DFT results

DFT (PBEsol) run on ScGaAlN3 in I4mm finished: computed band gap = 0.70 eV
DFT (PBE) run on Li₃AgCl₃Br in I4mm, +1% [110] uniaxial strain finished: energy relative to the unstrained cell = 0.221 meV/atom, uniaxial stress, positive in tension = 0.341 GPa
SevenNet-0 (machine-learned potential) run on corundum-type indium(III) oxide in R3̄c, biaxial ε_∥ = +0.5%, (101̄0) plane finished: volume = 13.4 Å³/atom; vs experiment: unstrained In2O3 (R-3c): volume 12.61 Å³/atom (diffraction)
MACE-MPA-0 (machine-learned potential) run on TaP4 in P4/mmm finished: shear modulus (Hill average) = 68.52 GPa, Young's modulus (Hill average) = 173.3 GPa, highest zone-centre vibration of the computed cell = 440.7 cm⁻¹
PBE+U run on Eu₂MgWO₆ in Fm3̄m finished: formation energy = -2.97 eV/atom
DFT (PBEsol) run on L10 FePt in P4/mmm finished: net magnetic moment = 1.60 μB/atom; vs experiment: net moment 1.7 μB/atom
optB88-vdW run on TaMoS₄ in Pm finished: volume = 19.0 Å³/atom
r2SCAN meta-GGA run on HfZrCN in Pmn2₁ finished: density of states within about 0.4 eV of the Fermi level = 0.299 states/eV per atom
DFT (PBE) run on X1-lutetium oxyorthosilicate, biaxial ε_∥ = -1.5%, (001) plane finished: lattice constant a = 8.988 Å, lattice constant b = 6.498 Å, lattice constant c = 6.767 Å, density = 7.788 g/cm³, mean distance to the nearest neighbour = 1.838 Å, shortest distance from Si to its first shell of neighbours = 1.624 Å; vs experiment: Lu2SiO5 (P21/c): a = 8.987, b = 6.706, c = 6.595 Å (X-ray diffraction, on the paper's own axes); unstrained Lu2SiO5 (C2/c): density 7.4 g/cm³ (298 K, Ce-activated)
DFT (PBE) run on Fe3CoB4 in Imm2 finished: volume = 8.0 Å³/atom
HSE06 hybrid DFT run on AlBN₂ in P6̄m2 finished: computed smallest direct gap = 4.291 eV
rigid-ion Morse (force field) run on Ti₃SiO₈ in C2/m, biaxial ε_∥ = +1.6%, (001) plane finished: volume = 10.1 Å³/atom